Simulation summary

Crystal & Symmetry & System & Theory & Remark & Result & measured \\
\hline
hexagonal TiRh$_2$ & P6$_3$/mmc, hexagonal & - & r²SCAN & - & E$_{form}$ -0.75 eV/atom & - \\
ScGe & Pnma & - & r²SCAN & - & calculated electronic band gap 0.00 eV & - \\
Ti5Ir & P4/mmm & - & vdW-DF-cx & - & density of states N(E) averaged over approximately E$_F$ ± 0.2 eV 1.246 states/eV per atom & - \\
tetragonal Hf$_3$Cu$_2$Zn & P4/mmm, tetragonal & - & PET-OMat-S (machine-learned potential) & - & incompressibility 119 GPa & - \\
β-SiC & - & sheared by +2.25% between the [110] and [001] axes & r²SCAN & - & average nearest-neighbor distance ⟨d$_{NN}$⟩ 1.874 angstrom; minimum distance from C to its nearest neighbors 1.874 angstrom; longest center-to-vertex distance in the C coordination polyhedron 1.900 angstrom & - \\
rhombohedral ordered Ga$_{0.5}$Al$_{0.5}$N & R$\bar{3}$m, rhombohedral & - & r²SCAN & - & lowest zone-center optical phonon frequency (negative if imaginary) 191.4 cm⁻¹; direction-averaged lattice contribution to the thermal conductivity at 300 K 20.92 W/mK; phonon thermal conductivity along the c-axis at 300 K 21.55 W/mK; average lattice thermal conductivity of the isotopically pure crystal at 300 K 21.09 W/mK & - \\
tetragonal CaCu$_2$SiSe$_4$ & I$\bar{4}$2m, tetragonal & in the unit cell of CaCu$_2$SiS$_4$ & HSE06 & - & calculated direct gap E$_g$,dir 2.487 eV & - \\
D022 VPt$_3$ & I4/mmm, tetragonal & +3% (100) biaxial strain, out-of-plane dimension fixed & MEAM (force field) & - & lowest zone-center optical phonon frequency (negative if imaginary) 98.03 cm⁻¹ & - \\
cubic Mg$_2$C & Fm$\bar{3}$m, cubic & - & PBEsol+SOC & - & atomic volume 13.3 Å³ per atom & - \\
rhombohedral TiTaW$_2$Mo$_4$ & R$\bar{3}$m, rhombohedral & - & rVV10 & - & density of states N(E) averaged over approximately E$_F$ ± 0.2 eV 0.599 states/eV per atom & - \\
tetragonal MgZr$_2$Ir$_3$ & P4/mmm, tetragonal & - & r²SCAN & - & mass per unit volume 12.76 g/cm³; average nearest-neighbor distance ⟨d$_{NN}$⟩ 2.787 angstrom; a 3.323 angstrom; unit-cell parameter c 9.233 angstrom; average of the 12 shortest interatomic distances from the Zr site 2.950 angstrom & - \\
chalcopyrite AuInTe$_2$ & - & - & PBEsol & - & atomic volume 32.6 Å³ per atom & - \\
trigonal In$_2$Al$_2$NAs$_3$ & P3m1, trigonal & - & PET-MAD-S 1.6 (machine-learned potential) & - & E$_{form}$ -0.30 eV/atom & - \\
LiRuCl6 & P-1 & - & r²SCAN & - & E$_{form}$ -0.97 eV/atom & - \\
Cd3Hg3Se2TeS3 & Cm & - & r²SCAN & - & mass per unit volume 6.446 g/cm³; average nearest-neighbor distance ⟨d$_{NN}$⟩ 2.593 angstrom; a 15.92 angstrom; cell length b 4.324 angstrom; unit-cell parameter c 10.26 angstrom; interaxial angle β in the conventional cell 105.6 degrees & - \\
tetragonal Pb$_4$CdTe$_5$ & I4/mmm, tetragonal & - & PBEsol & - & lowest zone-center optical phonon frequency (negative if imaginary) -39.03 cm⁻¹ & - \\
rhombohedral HfSn$_2$S$_6$ & R$\bar{3}$, rhombohedral & at 2 gigapascals & optB88-vdW & without LO-TO splitting & top zone-centre optical mode 328 cm⁻¹ & - \\
tetragonal LaAg$_2$SnGe & I4mm, tetragonal & - & LDA & - & E$_{form}$ -0.48 eV/atom & - \\
tetragonal EuLiSF & P4/nmm, tetragonal & - & HSE12s & - & magnetization M 1.75 μB/atom & - \\
cubic Na$_2$PbZnF$_6$ & Fm$\bar{3}$m, cubic & - & LDA & - & atomic volume 15.7 Å³ per atom & - \\
cubic Laves phase TiCr$_2$ & - & sheared by +3.38% between the [001] and [110] axes & HSE06 & without LO-TO splitting & top zone-centre optical mode 409 cm⁻¹ & - \\
monoclinic NaICl$_2$ & C2/c, monoclinic & under biaxial strain of +2% in the (001) plane & r²SCAN & - & lowest zone-center optical phonon frequency (negative if imaginary) 29.06 cm⁻¹ & - \\
tetragonal ordered Mg$_{0.2}$Cd$_{0.8}$O & I4/m, tetragonal & +2% (100) biaxial strain, out-of-plane dimension fixed & r²SCAN & doubtful: two programs disagree under PBEsol & energy relative to the unstrained structure 9.746 meV atom⁻¹ & - \\
rhombohedral PtAuAg$_2$ & R3m, rhombohedral & - & MACE-MPA-0 (machine-learned potential) & - & incompressibility 128 GPa & - \\
In4Al3As2P5 & R3m & - & PBEsol & - & atomic volume 23.9 Å³ per atom & - \\
tetragonal Ag$_2$InGaTe$_4$ & I$\bar{4}$, tetragonal & - & r2SCANh & - & calculated electronic band gap 1.20 eV & AgGa0.5In0.5Te2 (alloy, I-42d): band gap = 1.14 eV (film, optical absorption) \\
tetragonal MgSc$_2$CAs & P4/mmm, tetragonal & - & SCAN & - & density of states N(E) averaged over approximately E$_F$ ± 0.2 eV 0.356 states/eV per atom & - \\
monoclinic LaN$_2$ & C2/c, monoclinic & - & r2SCAN+SOC & - & atomic volume 14.7 Å³ per atom & - \\
orthorhombic ScGaAlN$_3$ & Imm2, orthorhombic & uniaxial strain ε = +1.5% along [010] & PBEsol & - & longest center-to-vertex distance in the N coordination polyhedron 2.206 angstrom; average lateral strain -0.388 % & - \\
rhombohedral perovskite KNbO$_3$ & - & under biaxial strain of +2% in the (11$\bar{2}$0) plane & AM05 & - & energy relative to the unstrained structure 6.326 meV atom⁻¹; avg. in-plane stress (+ = tension) 4.043 GPa & - \\
orthorhombic MgHfZnGa & Pmmm, orthorhombic & +2.25% (010) biaxial strain, out-of-plane dimension fixed & MACE-MPA-0 (machine-learned potential) & without LO-TO splitting & top zone-centre optical mode 232 cm⁻¹ & - \\
trigonal Hg$_3$Al$_3$S$_3$IBr$_2$ & P31m, trigonal & - & optB88-vdW & - & atomic volume 28.6 Å³ per atom & - \\